Hf2ZrB6 (R-3m)
functional: PET-OMAD-S (machine-learned potential)
vt (polycrystal): 4.650 km/s
θD from the mean sound velocity: 709.0 K

CaF2-type nickel disilicide
functional: r2SCAN
mean atomic volume: 13.0 Å³ per atom
experimental value: volume 13.17 Å³/atom (diffraction)

Zn3STe2 (I-4m2)
functional: PBEsol
electron effective mass: 0.10 m₀

rocksalt barium selenide, under uniaxial strain of -3% in the [111] direction, other dimensions fixed
functional: PET-OMat-S (machine-learned potential)
energy difference ΔE with respect to the unstrained lattice: 5.915 meV/atom
uniaxial stress (tension positive): -1.698 GPa

Mg4PbGe (P4/mmm)
functional: PET-OMAD-S (machine-learned potential)
mean atomic volume: 23.9 Å³ per atom

CsCl-type IrAl
functional: PBEsol
remark: doubtful
DOS near EF (about ±0.2 eV): 0.233 states/eV per atom
mean Fermi velocity ⟨vF⟩: 3.947 10⁵ m/s

hcp Re (P63/mmc), at 10 GPa
functional: EAM (force field)
mean atomic volume: 14.3 Å³ per atom
experimental value: Re (P63/mmc) at ambient pressure: volume 14.71 Å³/atom (diffraction)

magnesium aluminum oxide spinel
functional: PBEsol
remark: without LO-TO splitting
highest optical phonon frequency at Γ: 747 1/cm
experimental value: highest zone-centre phonon 768 cm⁻¹ (cubic spinel, single crystal, confocal Raman)

GaAl2P3 (P3m1)
functional: PBEsol
c33: 168.7 GPa
c44: 42.16 GPa
Poisson's ratio (Voigt–Reuss–Hill average): 0.265
HV (empirical estimate): 7.235 GPa
longitudinal wave speed cL in a polycrystal: 7.134 km/s
vt (polycrystal): 4.034 km/s

CrB-type scandium monosilicide
functional: PBEsol
mass density: 3.439 g/cc
mean nearest-neighbor separation: 2.582 Å
unit-cell parameter a: 3.951 Å
lattice parameter b: 9.822 Å
cell parameter along the c axis: 3.636 Å
average Sc-site bond length (15 nearest neighbors): 3.150 Å
experimental value: density 3.36 g/cm³ (CrB type), a = 3.988, b = 9.882, c = 3.659 Å (powder, experimental cell quoted from ICSD 42946, on the paper's own axes)

PtAg (P4/mmm), on the lattice of PtZn
functional: PBEsol
calculated energy gap: 0.00 eV

AuIn2 (Fm-3m)
functional: PBEsol
e-ph coupling constant: 0.386
electronic mean free path ℓ at 300 K: 15.51 nm

ScInN2 (P-4m2), +2% (001) biaxial strain, out-of-plane dimension fixed
functional: mBJ
calculated energy gap: 2.28 eV

δ-AuSn, biaxially strained by -1.6% in the (11-20) plane
functional: PBEsol
DOS near EF (about ±0.2 eV): 0.329 states/eV per atom
mean Fermi velocity ⟨vF⟩: 11.32 10⁵ m/s
direction-averaged ωp: 7.398 eV
⟨ρλ⟩ (orientational average): 10.85 10⁻¹⁶ Ω m²
energy difference ΔE with respect to the unstrained lattice: 4.801 meV/atom
average in-plane stress (tensile positive): -2.203 GPa

β′-AgCd
functional: PBEsol
remark: without LO-TO splitting
highest optical phonon frequency at Γ: 138 1/cm

PbGeSeTe (R3m)
functional: LDA
remark: without LO-TO splitting
highest optical phonon frequency at Γ: 156 1/cm